At the PET-OMAD-S (machine-learned potential) level, InB5P6 (Amm2) (remark: doubtful: it includes the strain energy of another functional's geometry) shows an enthalpy of formation of 0.30 eV atom⁻¹.

According to DFT-r2SCAN, rock-salt GeS (Fm-3m) has an enthalpy of formation of -0.17 eV atom⁻¹. In experiments on GeS (orthorhombic, Pnma), the formation enthalpy is -69 kJ/mol.

At the GFN1-xTB (tight binding) level, WMoS4 (P-6m2) (+1% uniaxial strain along [11-20]) (remark: doubtful: it relaxed to a cell whose proportions differ from the given one's by over 8%) shows a lowest zone-center optical phonon frequency (negative if imaginary) of 22.40 cm⁻¹.

At the DFT-PBEsol level, hexagonal NbV₂N₃ (P6̄, no. 174) (biaxially strained by +1.5% in the (0001) plane) shows a DOS near EF (about ±0.2 eV) of 0.270 states/eV per atom, an E_strained − E_unstrained of 9.147 meV/atom and a half-trace of the in-plane stress tensor (compression negative) of 9.972 GPa.

At the RPBE level, rhombohedral ordered Ga₁.₅Al₀.₅O₃ (R3, no. 146) (biaxially strained by +1.6% in the (0001) plane) shows a calculated VBM–CBM gap of 3.27 eV. Experimentally, Ga1.5Al0.5O3 (alloy, monoclinic beta, C2/m) has a band gap of 5.15 eV (film, XPS energy loss onset).

At the DFT (LDA) level, orthorhombic SnNi₃ (Pmmn, no. 59) (remark: doubtful: it includes the strain energy of another functional's geometry) shows an enthalpy of formation of -0.21 eV atom⁻¹. As measured, SnNi3 (MgCd3 type, P63/mmc) has a formation enthalpy of -24.6 kcal/mol (298 K).

At the DFT-PBE level, orthorhombic CrYO₃ ([100]–[001] shear strain: +3.6%) (remark: not the ground state) shows a maximum local spin moment of 2.929 μB. As measured, unstrained CrYO3 (orthorhombic perovskite, Pnma) has an ordered moment of 3 μB (for Cr, neutron diffraction).

At the SevenNet-0 (machine-learned potential) level, TiHI (P63/mmc) (remark: without LO-TO splitting) shows a maximum zone-center phonon frequency (no LO-TO splitting) of 2576 cm⁻¹.

At the DFT-r2SCAN level, monoclinic Ti₃Se₄ (C2/m, no. 12) shows a unit cell dimension a of 13.72 Å, a b lattice parameter of 3.609 Å, a lattice parameter c of 6.423 Å, a density ρ of 5.337 g/cc, a mean nearest-neighbour distance of 2.587 Å and a lattice parameter β (conventional cell) of 116.0 degrees.

At the DFT-HSE06 level, orthorhombic tridymite (SiO₂) (C222₁, no. 20) (biaxially strained by -1% in the (001) plane) shows a calculated VBM–CBM gap of 7.32 eV. In the lab, unstrained SiO2 (amorphous, fused silica) shows a band gap of 9.0 eV (298 K).

According to DFT-PBE, orthorhombic SnZnN₂ (Pca2₁, no. 29) has a total-energy difference E − E(ordered Pna21) of 70.77 meV/atom.

At the SevenNet-l3i5 (machine-learned potential) level, HfZr2O6 (P-3m1) (at 4 GPa) shows a volume of 11.0 Å3/atom.